{"formula": "rhombohedral SrB₂PtO₆", "sg": "R-3", "case": "Co_B, 1-in-8 replacement", "xc": "LC-ωPBE", "computed max. energy gap near E_F [eV]": 8.555, "computed gap between the highest occupied and lowest unoccupied levels [eV]": 8.555, "net spin magnetisation per cell [μ_B]": 4, "largest atomic spin magnetic moment [μ_B]": 2.975}
{"formula": "Sn₃S₄Se₂", "case": "neutral S_Se in a sheet, 36-atom supercell", "xc": "optB86b-vdW", "computed max. energy gap near E_F [eV]": 1.238, "computed gap between the highest occupied and lowest unoccupied levels [eV]": 1.238}
{"formula": "Ba2CdS3", "sg": "Pnma", "case": "Ca substituting for Ba (10-fold site), 1 in 16", "xc": "DSH+SOC", "computed max. energy gap near E_F [eV]": 3.753, "computed gap between the highest occupied and lowest unoccupied levels [eV]": 3.753}
{"formula": "tetragonal CdHg₃Te₄", "sg": "P-4m2", "xc": "HSE12s", "computed max. energy gap near E_F [eV]": 0.340, "computed gap between the highest occupied and lowest unoccupied levels [eV]": 0.340}
{"formula": "InGaAl4As6", "sg": "P3m1", "case": "neutral Al vacancy (site 4 of 4), 48-atom cell", "xc": "DD-RSH-CAM", "remark": "doubtful: the moment doesn't fit the electron count, so bands are partly filled on this k-mesh", "computed max. energy gap near E_F [eV]": 0.546, "computed gap between the highest occupied and lowest unoccupied levels [eV]": 0.000, "net spin magnetisation per cell [μ_B]": 2, "largest atomic spin magnetic moment [μ_B]": 0.329}
{"formula": "tetragonal Zr₃GeO₈", "sg": "I-42m", "xc": "B3PW91", "computed max. energy gap near E_F [eV]": 6.064, "computed gap between the highest occupied and lowest unoccupied levels [eV]": 6.064}
{"formula": "monoclinic NaC₂O₂", "sg": "P2₁/c", "case": "K_Na, 1-in-8 replacement", "xc": "vdW-DF-cx", "computed max. energy gap near E_F [eV]": 2.497, "computed gap between the highest occupied and lowest unoccupied levels [eV]": 2.497}
{"formula": "TiMo2S3Se3", "sg": "Cm", "case": "P substituting for S (next to 1 Mo and 2 Ti), 1 in 9", "xc": "DFT (LDA)", "computed max. energy gap near E_F [eV]": 0.292}
{"formula": "skutterudite IrAs₃", "case": "Rh_Ir, 1-in-8 replacement", "xc": "TASK", "computed max. energy gap near E_F [eV]": 0.323, "computed gap between the highest occupied and lowest unoccupied levels [eV]": 0.323}
{"formula": "InSbSeTe₂", "case": "neutral V_Se in a sheet, 35-atom supercell", "xc": "DFT-HSE06", "computed max. energy gap near E_F [eV]": 0.985, "computed gap between the highest occupied and lowest unoccupied levels [eV]": 0.985}
{"formula": "monoclinic Mg₃GeSi₄N₈", "sg": "C2", "xc": "DFT-PBEsol", "computed max. energy gap near E_F [eV]": 1.074, "computed gap between the highest occupied and lowest unoccupied levels [eV]": 0.000}
{"formula": "Na2GeSe3", "sg": "P21/c", "case": "As substituting for Se (site 2 of 3), 1 in 24", "measured": "undoped Na2GeSe3 (P21/c): band gap = 2.6 eV (absorption edge in optical transmission)", "xc": "PBE0", "computed max. energy gap near E_F [eV]": 2.065, "computed gap between the highest occupied and lowest unoccupied levels [eV]": 2.065, "net spin magnetisation per cell [μ_B]": 1, "largest atomic spin magnetic moment [μ_B]": 0.397}
{"formula": "tetragonal Rb₂KInF₆", "case": "Sc_In, 1-in-4 replacement", "xc": "evGW0@r2SCAN", "computed max. energy gap near E_F [eV]": 9.986, "computed gap between the highest occupied and lowest unoccupied levels [eV]": 9.986}
{"formula": "tetragonal GaAl₃N₄", "sg": "P-4m2", "measured": "Al0.75Ga0.25N (alloy, wurtzite, P63mc): band gap = 5.25 eV (film, 300 K, deep-UV photoluminescence)", "xc": "r2SCAN+rVV10", "computed max. energy gap near E_F [eV]": 3.783, "computed gap between the highest occupied and lowest unoccupied levels [eV]": 3.783}
{"formula": "orthorhombic ZnSiN₂", "sg": "Pna2₁", "xc": "HSE12", "computed max. energy gap near E_F [eV]": 5.282, "computed gap between the highest occupied and lowest unoccupied levels [eV]": 5.282}
{"formula": "trigonal Hf₃Zr₂S₆Se₄", "sg": "P3m1", "case": "neutral V_S (site 2 of 6), 45-atom supercell", "xc": "HLE16", "computed max. energy gap near E_F [eV]": 0.518, "computed gap between the highest occupied and lowest unoccupied levels [eV]": 0.000}
{"formula": "montroydite (HgO)", "sg": "Pnma", "case": "Bi_Hg, 1-in-16 replacement", "measured": "undoped HgO (Pnma): band gap = 2.2 eV (at an unstated temperature)", "xc": "optB88-vdW", "computed max. energy gap near E_F [eV]": 0.637, "computed gap between the highest occupied and lowest unoccupied levels [eV]": 0.000}
{"formula": "BaMnS2O8", "sg": "P321", "case": "neutral O vacancy (3-fold site), 36-atom cell", "xc": "r2SCAN+rVV10", "remark": "doubtful: the cells may differ in a second way, such as a distortion that only some of them made, so their differences needn't come from the stated change", "computed max. energy gap near E_F [eV]": 3.678, "computed gap between the highest occupied and lowest unoccupied levels [eV]": 3.678}
{"formula": "monoclinic Ga₅Al₃P₈", "sg": "Pm", "xc": "DFT-PBEsol", "computed max. energy gap near E_F [eV]": 1.423, "computed gap between the highest occupied and lowest unoccupied levels [eV]": 1.423}
{"formula": "tetragonal InGa₅P₆", "sg": "P-4m2", "case": "neutral Cuᵢ, 24-atom supercell", "xc": "DFT-HSE06", "computed max. energy gap near E_F [eV]": 1.124, "computed gap between the highest occupied and lowest unoccupied levels [eV]": 0.000}
{"formula": "LuMnO3", "sg": "Pnma", "case": "Pb substituting for Mn, 12.5% Pb", "measured": "undoped LuMnO3 (P63cm): band gap = 1.1 eV (single crystal, onset of optical conductivity)", "xc": "DFT-HSE06", "computed max. energy gap near E_F [eV]": 0.940, "computed gap between the highest occupied and lowest unoccupied levels [eV]": 0.940, "net spin magnetisation per cell [μ_B]": 27, "largest atomic spin magnetic moment [μ_B]": 3.511}
{"formula": "orthorhombic Al₂NP", "sg": "Pmc2₁", "case": "As_N, 1-in-16 replacement", "xc": "r2SCAN+D3(BJ)-ATM", "computed max. energy gap near E_F [eV]": 1.109, "computed gap between the highest occupied and lowest unoccupied levels [eV]": 1.109}
{"formula": "tetragonal Ba₂Lu₂O₅", "sg": "P4/mmm", "case": "S_O (6-fold site), 1-in-20 replacement", "xc": "r2SCAN+rVV10", "computed max. energy gap near E_F [eV]": 2.007, "computed gap between the highest occupied and lowest unoccupied levels [eV]": 2.007}
{"formula": "monoclinic In₃GaSe₂S₂", "sg": "Cm", "case": "neutral V_In (next to 1 Ga, 1 S and 2 Se), 24-atom supercell", "xc": "HSE06+D3(BJ)", "computed max. energy gap near E_F [eV]": 1.503, "computed gap between the highest occupied and lowest unoccupied levels [eV]": 0.057, "net spin magnetisation per cell [μ_B]": 1, "largest atomic spin magnetic moment [μ_B]": 0.270}